First-principles data

When Hf₈TeSeS₂ (space group Imm2) is calculated with DFT (r2SCAN), the DOS within ~0.4 eV of E_F is 0.406 states/eV per atom, the highest Γ-point phonon frequency of the simulation cell is 321.1 cm⁻¹ and the mixing enthalpy with respect to P6̄m2 Hf₄SeS and P6̄m2 Hf₄TeS is 13.35 meV atom⁻¹.
We ran PET-MAD-S 1.6 (machine-learned potential) on Sc₂HfIr₂ (space group P3̄m1) and found that its minimum optical phonon frequency ω_min at the Γ point (imaginary modes negative) is 117.2 cm⁻¹.
When PdSe₂F (space group C222₁) is calculated with hybrid DFT (HSE06), the formation energy from the elements is -0.5 eV per atom.
When Cd3HgS3Se (space group Amm2) is calculated with DFT (PBEsol), the hole effective mass m_h* harmonically averaged over directions is 0.154 mₑ, the VRH shear modulus G is 16.61 GPa, the Hill-averaged Young's modulus is 45.51 GPa, the Poisson's ratio (Voigt–Reuss–Hill average) is 0.370, the polycrystalline P-wave velocity is 3.740 km/s and the v_t (polycrystal) is 1.698 km/s.
When Al₂SbAs (space group P4/mmm) (uniaxial strain ∥ [110]: +2.4%) is calculated with DFT (PBEsol), the minimum optical phonon frequency ω_min at the Γ point (imaginary modes negative) is -90.13 cm⁻¹.
When vanadium ditelluride (VTe₂) (space group P3̄m1) is calculated with vdW-DF2, the theoretical energy band gap is 0.0 eV.
We ran PET-OMAD-S (machine-learned potential) on NbW₅Ta₂ (space group I4/mmm) and found that its compression modulus is 247 GPa.
We ran DFT (r2SCAN) on B₄PAsSb₂ (space group R3m) (+1% [112̄0] uniaxial strain, lateral dimensions fixed) (remark: without LO-TO splitting) and found that its highest-frequency Γ mode without LO–TO splitting is 754 cm⁻¹.
When NaAgHgSiSeTe₃ (space group P1) is calculated with DFT (LDA), the average electron effective mass is 0.10 mₑ.
We ran vdW-DF3-opt2 on HfNbNiSi3 (space group Amm2) and found that its DOS within ~0.2 eV of E_F is 0.496 states/eV per atom.
When HfAg₅ (space group P4/mmm) ((001) biaxial strain, ε = +1%) is calculated with DFT (r2SCAN), the cell length a is 2.991 Å, the c-axis lattice parameter is 12.12 Å, the volumetric mass density is 11.00 g/cm³, the average distance from each atom to its closest neighbor is 2.904 Å, the min. Ag–1NN distance is 2.881 Å and the longest Ag bond length in the first coordination shell is 2.996 Å.
We ran SevenNet-0 (machine-learned potential) on strontium hexafluorogermanate (SrGeF₆) (space group Fm3̄m) and found that its minimum optical phonon frequency ω_min at the Γ point (imaginary modes negative) is -40.29 cm⁻¹.
We ran r²SCAN+D3(BJ) on Hf₄O₂AsTe (space group P6̄m2) and found that its DOS within ~0.2 eV of E_F is 0.551 states/eV per atom.
We ran hybrid DFT (HSE06) on Sc₈Zr₂ZnHg (space group I4/mmm) (uniaxial strain ∥ [110]: -2%) and found that its volume per atom is 23 Å3/atom.
When ZnCd2STe2 (space group C222) is calculated with DFT (LDA) (remark: without LO-TO splitting), the highest-frequency Γ mode without LO–TO splitting is 258 cm⁻¹.
We ran MACE-MPA-0 (machine-learned potential) on Cu₃C (space group R3̄c) and found that its formation energy from the elements is 0.5 eV per atom.
When LiCuAl₂Te₄ (space group I4̄) is calculated with GW (G0W0 from r²SCAN), the theoretical lowest direct bandgap is 2.601 eV.
When Zn₄SSeTe₂ (space group I4̄2m) is calculated with PET-OMAD-S (machine-learned potential), the compression modulus is 57 GPa.
When HgScAu₂Si₂ (space group Amm2) is calculated with DFT (PBEsol), the theoretical energy band gap is 0.0 eV.
We ran DFT (PBEsol) on TaTiW₆ (space group Cmmm) and found that its formation energy from the elements is -0.1 eV per atom.
When BaCdF₄ (space group Cmc2₁) is calculated with DFT (r2SCAN), the ε_s is 10.
We ran DFT (LDA) on TiW₂C₂ (space group Immm) and found that its volume per atom is 11 Å3/atom.
When Sc₄PAs₃ (space group Cmmm) (uniaxial strain ∥ [010]: +1.5%) is calculated with hybrid DFT (HSE06), the volume per atom is 20 Å3/atom.
When Cs₃RbNa₄Se₂Te₂ (space group I4mm) is calculated with DFT (PBEsol), the one-third of the trace of the high-frequency dielectric tensor is 4.330, the polarization-averaged long-wavelength refractive index is 2.081 and the birefringence n_∥ − n_⊥ relative to the optic axis is -0.013.
When Ba₂CaNbO₆ (space group C2/m) is calculated with HSE12s, the DOS within ~0.2 eV of E_F is 0.762 states/eV per atom.
When LaTiPt₂Ga (space group I4̄m2) is calculated with PET-MAD-S 1.6 (machine-learned potential) (remark: without LO-TO splitting), the highest-frequency Γ mode without LO–TO splitting is 228 cm⁻¹.
When half-Heusler TiIrSb (uniaxial strain ∥ [110]: -2.4%) is calculated with PET-OMAD-S+D3(BJ) (machine-learned potential), the volume per atom is 18 Å3/atom.
When Al₄PAs₃ (space group R3m) ((0001) biaxial strain, ε = +2%) is calculated with DFT (r2SCAN), the out-of-plane strain ε_⊥ for the (0001) orientation is -0.938 %.
When MnSnTaS6 (space group P3m1) is calculated with rVV10, the formation energy from the elements is -0.7 eV per atom.
We ran DFT (r2SCAN) on In₄As₃P (space group Cm) and found that its highest Γ-point phonon frequency of the simulation cell is 301.7 cm⁻¹.
We ran hybrid DFT (HSE06) on Co₄Ir₂Ni₃ (space group C2/m) (remark: doubtful: the cell isn't fully relaxed) and found that its theoretical energy band gap is 0.0 eV.
Experiment gives BaLu2S4 (Pnma) a volume of 24.44 Å³/atom (293 K, diffraction). We ran r²SCAN+D3(BJ)-ATM on BaLu₂S₄ (space group Fd3̄m) and found that its volume per atom is 28 Å3/atom.